Simulation summary

- CaGaN (space group No. 129): DFT-PBEsol volume 15.6 Å³/atom; vs lab value: volume = 16.05 Å³/atom (diffraction)
- monoclinic indium monoselenide, biaxially strained by +1.2% in the (001) plane: PET-MAD-S 1.6+D3(BJ) (machine-learned potential) volume 26.7 Å³/atom
- InGaAlN3 (space group No. 156): DFT-PBEsol volume 12.4 Å³/atom
- InAl2As2Sb (space group No. 44): DFT-PBEsol volume 26.5 Å³/atom
- In4As3P (space group P-43m): PBE+D2 volume 27.0 Å³/atom
- ZrVWC2 (space group No. 160), biaxially strained by -1.2% in the (0001) plane: PET-OMat-S (machine-learned potential) volume 12.1 Å³/atom
- AlBN2 (space group No. 156): SCAN volume 8.2 Å³/atom
- Ge2SbSe2I3 (space group No. 63): rev-vdW-DF2 volume 29.8 Å³/atom
- TaNbC (space group No. 156), P3m1 ordered phase, 50% dissimilar pairs: DFT-PBE volume 14.0 Å³/atom
- ordered Sn0.25Si0.75 (space group No. 115): DFT (LDA) volume 22.9 Å³/atom
- hexagonal Ti3Sn, under 3 GPa pressure: DFT-PBEsol volume 16.9 Å³/atom
- YAl3N4 (space group No. 8): DFT-PBEsol volume 12.2 Å³/atom
- CoNiGeSi (space group No. 11): MACE-MPA-0 (machine-learned potential) volume 12.7 Å³/atom
- ordered Al0.5Ga0.5N (space group No. 123): PBE+D3 volume 9.0 Å³/atom
- Sn4SeS3 (space group Pm-3m): PET-OMat-S (machine-learned potential) volume 25.7 Å³/atom
- LuBaPI2 (space group No. 187), under 6 GPa pressure: rVV10 volume 36.3 Å³/atom
- NbWAl (space group No. 187): DFT-r2SCAN volume 16.7 Å³/atom
- GdCo4B4 (space group No. 137), uniaxial strain ∥ [110]: +1.2%: MACE-MPA-0 (machine-learned potential) volume 9.8 Å³/atom
- ordered W0.8Mo0.2C (space group No. 8), uniaxial strain ∥ [010]: -1%: DFT-PBEsol volume 10.2 Å³/atom
- PbCdS2 (space group No. 166): DFT-PBEsol volume 22.4 Å³/atom
- Cu7GeSi (space group No. 156): DFT-PBE volume 12.5 Å³/atom
- TiSn3O8 (space group I-42m): CHGNet 0.3.0 (machine-learned potential) volume 11.5 Å³/atom
- LiBSe2 (space group No. 8), under 15 GPa pressure: PET-OMat-S (machine-learned potential) volume 14.9 Å³/atom
- spinel iron chromium sulfide: PET-OMat-S (machine-learned potential) (remark: not the ground state) volume 17.7 Å³/atom; vs lab value: volume = 17.83 Å³/atom (diffraction)